{"formula": "AgZn2GaSe4", "sg": "I-42m", "xc": "Boltzmann equation in r2SCAN", "max-to-min anisotropy ratio of the phonon thermal conductivity at room temperature from r²SCAN BTE calculations": 1.07, "smallest eigenvalue of the κL tensor at room temperature (r2SCAN-BTE) [W m-1 K-1]": 2.80, "mean relative phonon linewidth at room temperature (r2SCAN) [%]": 2.1, "directionally averaged lattice thermal conductivity κL at room temperature from the r2SCAN phonon BTE [W m-1 K-1]": 2.93}
{"formula": "KCuSe(11-22) slab", "sg": "P63/mmc", "xc": "r2SCAN+rVV10", "surface energy [J m⁻²]": 0.52}
{"formula": "AuBe2", "sg": "Fd-3m", "case": "wavelength: 633, thickness: 10", "xc": "r2SCAN, from the optical spectrum", "free-carrier plasma energy [eV]": 6.22}
{"formula": "Ni3In7", "sg": "Im-3m", "xc": "Boltzmann equation in r2SCAN", "remark": "without scattering by electrons; metallic, and in good metals electrons carry most of the heat; the lattice part leaves out scattering by electrons, so may be too high", "max-to-min anisotropy ratio of the phonon thermal conductivity at room temperature from r²SCAN BTE calculations": 1.00, "smallest eigenvalue of the κL tensor at room temperature (r2SCAN-BTE) [W m-1 K-1]": 1.75, "Tr(κL)/3 (r2SCAN, T = 300 K) [W m-1 K-1]": 1.75}
{"formula": "Ca2Si3O8", "sg": "C2/m", "xc": "r2SCAN+rVV10", "total magnetic moment per atom [μB per atom]": 0.00}
{"formula": "ilmenite-type ZnTiO3", "sg": "R-3", "xc": "G0W0 from r2SCAN", "G0W0 Fermi surface complexity factor for electrons": 7.7, "minimum eigenvalue of the G0W0 electron effective mass tensor [m0]": 2.90, "G0W0 electron effective mass along the heaviest direction [m0]": 6.37, "assured electron complexity factor (G0W0)": 7.5, "assured G0W0 electron DOS effective mass [m0]": 10.54}
{"formula": "Li2CdSnSe4", "sg": "Pmn21", "experimental value": "Li2CdSnSe4 (Pna21): band gap = 2.2 eV (powder, diffuse reflectance)", "xc": "r2SCAN+rVV10", "computed bandgap energy [eV]": 1.79}
{"formula": "Sr2OTe", "sg": "P4/nmm", "xc": "r2SCAN+rVV10, harmonic", "lowest cell-doubling phonon frequency (r2SCAN, negative if imaginary) [cm⁻¹]": 29, "largest vibrational wavenumber at the Brillouin-zone centre (r2SCAN, LO shift omitted) [cm⁻¹]": 402, "lowest zone-centre optical mode frequency calculated with r2SCAN (negative if imaginary) [cm⁻¹]": 50, "average phonon frequency (r2SCAN) [cm⁻¹]": 167, "ZPVE (r²SCAN) [meV per atom]": 31.0, "high-to-low edge ratio of the lowest-lying vibrational band gap at the r2SCAN level (1 if no gap opens)": 1.29}
{"formula": "perovskite CaZrS3", "sg": "Pnma", "xc": "r2SCAN+rVV10", "K0 [GPa]": 76}
{"formula": "NbVCo", "sg": "Cmcm", "case": "wavelength: 555, thickness: 200", "xc": "DFT (r2SCAN)", "CIE b*": -1, "C* value in CIELAB colour space": 1, "fraction of incident solar radiation absorbed by a flat surface [%]": 37, "light transmittance τv of a layer of thickness 200 nm under daylight illumination [%]": 0.00, "width of the photon-energy range with indefinite permittivity [eV]": 0.00, "reflectance difference between polarizations at 555 nm [points]": 1}
{"formula": "Lu3S4", "sg": "Cmmm", "xc": "DFT (r2SCAN)", "total magnetic moment per atom [μB per atom]": 0.00}
{"formula": "trirutile ZnSb2O6", "xc": "hybrid DFT (HSE06)", "κL along the highest-κL direction (BTE, HSE06, 300 K) [W m-1 K-1]": 19.98}
{"formula": "In2TeSe", "sg": "R3m", "xc": "hybrid DFT (HSE06)", "computed Eg (direct) [eV]": 0.80}
{"formula": "GeAs2Te4", "sg": "R-3m", "xc": "r2SCAN+D4", "ΔHf [eV/atom]": 0.01}
{"formula": "BaNb4O6", "sg": "P4/mmm", "xc": "isotropic Eliashberg theory in r2SCAN", "isotropic Eliashberg Tc [K]": 0.0}
{"formula": "SrY2F8(001) slab", "sg": "C2/m", "xc": "DFT (r2SCAN)", "surface energy [J m⁻²]": 0.58}
{"formula": "Cu2NiTeO6", "sg": "I212121", "xc": "r2SCAN+U", "computed Eg (direct) [eV]": 1.74}
{"formula": "Sr2CaAs2", "sg": "Ibam", "xc": "hybrid DFT (HSE06)", "computed bandgap energy [eV]": 1.67}
{"formula": "Cu2MgO4", "sg": "I41/amd", "case": "(001) surface", "xc": "r2SCAN+U", "surface energy [J m⁻²]": 0.80}
{"formula": "Li3La5Ti6Nb2O26", "sg": "P2", "xc": "r2SCANh", "ΔHf [eV/atom]": -3.38}
{"formula": "Pd7ZnP2", "sg": "I4/mmm", "xc": "DFT (PBEsol)", "phonon-limited electrical resistivity at room temperature in the lowest-resistivity direction [uOhm cm]": 12.80, "ratio of the largest to the smallest principal resistivity": 1.35, "electron-phonon resistivity at 77 K in the Ziman approximation [uOhm cm]": 2.70, "phonon-limited temperature coefficient of resistivity α (300 K) [% per K]": 0.361, "Drude relaxation time at room temperature [fs]": 14.6, "plasma frequency (PBEsol) [eV]": 4.65}
{"formula": "Ba2HgS3", "sg": "Pnma", "xc": "r2SCAN+rVV10", "K0 [GPa]": 47}
{"formula": "Ruddlesden–Popper Ba3Zr2O7", "xc": "DFT (r2SCAN)", "volume per atom [A^3/atom]": 16.1}
{"formula": "GeBrF3", "sg": "Cmc21", "case": "(201) surface", "xc": "r2SCAN+rVV10", "surface energy [J m⁻²]": 0.10}
{"formula": "Cu2HgSiSeS3", "sg": "Cm", "xc": "hybrid DFT (HSE06)", "ΔHf [eV/atom]": -0.50}
{"formula": "MgCu2Ga3", "sg": "P4/mmm", "xc": "DFT (r2SCAN)", "volumetric mass density [g/cm³]": 6.18, "E_hull (compound itself excluded from the hull) [meV per atom]": 152, "cohesion energy [eV/atom]": 3.02, "electronic DOS g(EF) [per eV per atom]": 0.30}
{"formula": "Sr2ScSbO6(10-1) slab", "sg": "P21/c", "xc": "DFT (r2SCAN)", "surface energy [J m⁻²]": 1.50}
{"formula": "Cu2Ta2O7", "sg": "C2/c", "xc": "Meep, on r2SCAN+U with the gap of HSE06", "wire-grid polarizer extinction ratio at 365 nm [dB]": 0.0, "WGP transmittance at 365 nm [%]": 96}
{"formula": "MgZr4O9", "sg": "C2/m", "xc": "DFT (r2SCAN)", "Λ at κ_cum/κL = 0.5 (r2SCAN phonon BTE, 300 K) [nm]": 23.3, "isotropic average of the lattice thermal conductivity tensor at room temperature without isotopic disorder (phonon Boltzmann equation, r2SCAN meta-GGA) [W m-1 K-1]": 6.58, "four-phonon scattering rate of heat-carrying phonons normalized to their total rate at room temperature (Boltzmann equation, r2SCAN functional) [%]": 4.4}
{"formula": "CuGa3As2Te2(101) slab", "sg": "C2", "xc": "r2SCAN+rVV10", "ionization potential (IP) [eV]": 5.06}
{"formula": "ZnIn2S4", "sg": "R3m", "xc": "Boltzmann equation in r2SCAN+rVV10", "fractional contribution of intermode tunnelling to κph at room temperature from the phonon Boltzmann equation in r2SCAN [%]": 5.00, "average phonon linewidth-to-frequency ratio at room temperature from the Boltzmann transport equation with r2SCAN [%]": 2.70, "directionally averaged lattice thermal conductivity κL at room temperature from the r2SCAN phonon BTE [W m-1 K-1]": 3.83}
{"formula": "Cr3Rh7(310) slab", "sg": "C2/m", "xc": "DFT (r2SCAN)", "surface energy [J m⁻²]": 2.39}